DFT results

formula; symmetry; system; functional; remark; result; measured
Sc₄TlIn₃Se₈; R-3m, rhombohedral; -; MACE-MPA-0 (machine-learned potential); -; heat of formation -1.21 eV per atom; -
δ′-niobium mononitride; -; substitutional Se on the N site, substitution level 1/18; vdW-DF3-opt1; -; energy of substitution 5.85 eV; -
M-fergusonite lutetium orthoniobate; -; -; OFR2; -; "calculated largest gap near E_F 3.745 eV; calculated E_LUMO − E_HOMO 3.745 eV"; -
Hf₂Zr₄Pt₃AuNi₂Al₆; Cm, monoclinic; -; GGA-PBEsol; -; calculated bandgap 0.00 eV; -
Ru₂PtAl₃; P4/mmm, tetragonal; -; r²SCAN; -; calculated bandgap 0.00 eV; -
NaAcPo₂(10-10) slab; R-3m, rhombohedral; 8.3 Å thin film; r²SCAN; -; surface energy γ 0.63 J m-2; -
RuCoPbO6; P312; neutral Pb interstitial, 27-atom cell; r²SCAN+rVV10; -; "D(E) averaged from about 0.4 eV below to about 0.4 eV above E_F 0.271 states/eV per atom; spin polarisation near the Fermi level -13.52 %; M_tot per cell 5.694 Bohr magnetons; maximum local spin moment 1.193 Bohr magnetons"; -
FeB; Cmcm; -; r²SCAN-L; -; "D(E) averaged from about 0.4 eV below to about 0.4 eV above E_F 0.614 states/eV per atom; spin polarisation near the Fermi level -46.78 %; maximum local spin moment 1.755 Bohr magnetons"; FeB (Pnma): ordered moment = 1.1 μB (for Fe, 4 K, magnetisation)
PbBi₂S₄; R-3m, rhombohedral; -; HSE; doubtful: it includes the strain energy of another functional's geometry; heat of formation -0.38 eV per atom; -
CrNi₅(10-10) slab; P-62m, hexagonal; 11.0 Å thin film; HISS; -; "D(E) averaged from about 0.2 eV below to about 0.2 eV above E_F 0.128 states/eV per atom; spin polarisation near the Fermi level 2.49 %; maximum local spin moment 3.467 Bohr magnetons"; -
Pt3In2; P63/mmc; Ga substituting for Pt, 1 in 24; GGA-PBEsol; -; D(E) averaged from about 0.4 eV below to about 0.4 eV above E_F 0.265 states/eV per atom; -
Mg₃TiNi₄(110) slab; P4/mmm, tetragonal; 6.3 Å thin film; HISS; -; work function Φ 4.10 eV; -
In₂Ga₂SeTe₃; P3m1, trigonal; neutral vacant Te site (site 1 of 3), 32-atom simulation cell, with respect to the elemental phases; HSE06+D3(BJ); doubtful: it includes the strain energy of another functional's geometry; defect formation enthalpy ΔH_f 2.66 eV; -
Cs₂NbBr₂I₄(001) slab; C2/m, monoclinic; 13.1 Å thin film; TM; -; work function Φ 4.13 eV; -
AgGeSiP₃; Cm, monoclinic; -; r²SCAN; -; "unit-cell parameter a 12.74 angstrom; b-axis length 3.753 angstrom; unit cell dimension c 5.608 angstrom; mass density 4.150 g/cc; average nearest-neighbor distance 2.282 angstrom; lattice parameter β (conventional cell) 115.9 deg"; -
CaMoSiO5; C2/c; Al substituting for Si, 1 in 4; GGA-PBEsol; -; "M_tot per cell 7 Bohr magnetons; maximum local spin moment 1.010 Bohr magnetons"; -